With DFT (PBE), we obtain for Zr2Ni2ZnGe (Amm2) a lattice parameter along the a axis of 8.201 Å, a lattice parameter b of 5.129 Å, a unit-cell parameter c of 8.809 Å, a density of 7.849 g/cm³, an average nearest-neighbor distance ⟨d_NN⟩ of 2.608 Å and a d_min(Zr–first shell) of 2.822 Å.

With DFT (PBE), we obtain for MgCr4S8 (R3m) a lattice parameter along the a axis of 6.893 Å, a unit-cell parameter c of 17.35 Å, a density of 3.410 g/cm³, an average nearest-neighbor distance ⟨d_NN⟩ of 2.385 Å, a d_min(Mg–first shell) of 2.518 Å and a maximum first-shell Mg–neighbour separation r_max of 2.541 Å.

With DFT (PBEsol), we obtain for ordered Zr0.5Ti0.5Ir2 (F-43m) (at 10 GPa) a lattice parameter along the a axis of 7.197 Å, a density of 16.18 g/cm³, an average nearest-neighbor distance ⟨d_NN⟩ of 2.688 Å, a d_min(Ir–first shell) of 2.539 Å, a maximum first-shell Ir–neighbour separation r_max of 2.550 Å and a ΔV/V_0 of -3.328 %.

With r2SCAN meta-GGA, we obtain for TiVW2N2 (C2221) (-2% biaxial strain in the (001) plane) a lattice parameter along the a axis of 5.845 Å, a lattice parameter b of 7.617 Å, a unit-cell parameter c of 6.050 Å, a density of 12.19 g/cm³, an average nearest-neighbor distance ⟨d_NN⟩ of 2.049 Å and a d_min(W–first shell) of 2.065 Å.

With r2SCAN meta-GGA, we obtain for TiVO4 (Pnc2) (-3% uniaxial strain along [001]) (remark: doubtful: the run may have ended in a false, metastable or unconverged electronic or spin state) a lattice parameter along the a axis of 4.903 Å, a lattice parameter b of 4.555 Å, a density of 4.557 g/cm³, an average nearest-neighbor distance ⟨d_NN⟩ of 1.857 Å, a d_min(V–first shell) of 1.847 Å and a maximum first-shell V–neighbour separation r_max of 2.008 Å.

Calculations on Pd5NiTe6 (P-3m1) (-1.5% uniaxial strain along [0001]) with DFT (PBE) yield a lattice parameter along the a axis of 4.203 Å, a unit-cell parameter c of 16.74 Å, a density of 8.793 g/cm³, an average nearest-neighbor distance ⟨d_NN⟩ of 2.762 Å, a d_min(Ni–first shell) of 2.679 Å and a maximum first-shell Ni–neighbour separation r_max of 2.726 Å.

Calculations on V3Mn3Ga2N2 (P-4m2) with DFT (PBE) yield a lattice parameter along the a axis of 3.877 Å, a unit-cell parameter c of 7.726 Å, a density of 6.935 g/cm³, an average nearest-neighbor distance ⟨d_NN⟩ of 2.083 Å, a d_min(Ga–first shell) of 2.670 Å and a maximum first-shell Ga–neighbour separation r_max of 2.805 Å.

With r2SCAN meta-GGA, we obtain for Ti3Pt3GeSi2 (P-62m) a lattice parameter along the a axis of 6.432 Å, a unit-cell parameter c of 3.816 Å, a density of 10.42 g/cm³, an average nearest-neighbor distance ⟨d_NN⟩ of 2.503 Å, a d_min(Ge–first shell) of 2.574 Å and a maximum first-shell Ge–neighbour separation r_max of 2.685 Å.

With r2SCAN meta-GGA, we obtain for Hf2ZrNiSi4 (Pm) (+1% uniaxial strain along [010]) a lattice parameter along the a axis of 5.102 Å, a lattice parameter b of 3.790 Å, a unit-cell parameter c of 6.832 Å, a density of 7.907 g/cm³, an average nearest-neighbor distance ⟨d_NN⟩ of 2.480 Å and a d_min(Si–first shell) of 2.280 Å.

Calculations on AgIn2Sn2 (Fmm2) (at 2 GPa) with DFT (PBEsol) yield a lattice parameter along the a axis of 3.521 Å, a lattice parameter b of 5.247 Å, a unit-cell parameter c of 25.14 Å, a density of 8.223 g/cm³, an average nearest-neighbor distance ⟨d_NN⟩ of 2.975 Å and a d_min(Ag–first shell) of 2.840 Å.

In the lab, Cr3Se4 (C2/m) shows b = 3.607 Å (diffraction, on the paper's own axes). In the lab, unstrained Cr3Se4 (monoclinic, NiAs-related, C2/m) shows a density of 5.818 g/cm³ (X-ray density, X-ray diffraction). With DFT (PBE), we obtain for monoclinic Cr3Se4 (C2/m) (+0.8% uniaxial strain along [010]) a lattice parameter along the a axis of 13.30 Å, a lattice parameter b of 3.703 Å, a unit-cell parameter c of 6.418 Å, a density of 5.577 g/cm³, an average nearest-neighbor distance ⟨d_NN⟩ of 2.549 Å and a d_min(Se–first shell) of 2.509 Å.

Calculations on ZrWMo2Se2Te6 (Pm) with rev-vdW-DF2 yield a lattice parameter along the a axis of 6.164 Å, a lattice parameter b of 3.519 Å, a unit-cell parameter c of 13.94 Å, a density of 7.635 g/cm³, an average nearest-neighbor distance ⟨d_NN⟩ of 2.673 Å and a conventional-cell β of 90.04 deg.

With DFT (PBEsol), we obtain for MgHg2Te3 (I-4m2) a lattice parameter along the a axis of 4.609 Å, a unit-cell parameter c of 19.31 Å, a density of 6.544 g/cm³, an average nearest-neighbor distance ⟨d_NN⟩ of 2.803 Å, a d_min(Mg–first shell) of 2.788 Å and a maximum first-shell Mg–neighbour separation r_max of 2.788 Å.

With rev-vdW-DF2, we obtain for WHfS4 (P-6m2) a lattice parameter along the a axis of 3.336 Å, a unit-cell parameter c of 12.30 Å, a density of 6.870 g/cm³, an average nearest-neighbor distance ⟨d_NN⟩ of 2.484 Å, a d_min(W–first shell) of 2.454 Å and a maximum first-shell W–neighbour separation r_max of 2.454 Å.

Calculations on ordered Cd0.5Zn0.5O (P3m1) (+2% biaxial strain in the (0001) plane) with DFT (PBE) yield a lattice parameter along the a axis of 3.499 Å, a unit-cell parameter c of 5.569 Å, a density of 5.901 g/cm³, an average nearest-neighbor distance ⟨d_NN⟩ of 2.055 Å, a d_min(Zn–first shell) of 1.974 Å and a maximum first-shell Zn–neighbour separation r_max of 2.089 Å.

Calculations on PdAu (R-3m) (+1.5% biaxial strain in the (10-10) plane) with DFT (PBEsol) yield a lattice parameter along the a axis of 2.806 Å, a unit-cell parameter c of 13.98 Å, a density of 15.62 g/cm³, an average nearest-neighbor distance ⟨d_NN⟩ of 2.806 Å, a d_min(Au–first shell) of 2.806 Å and a maximum first-shell Au–neighbour separation r_max of 2.872 Å.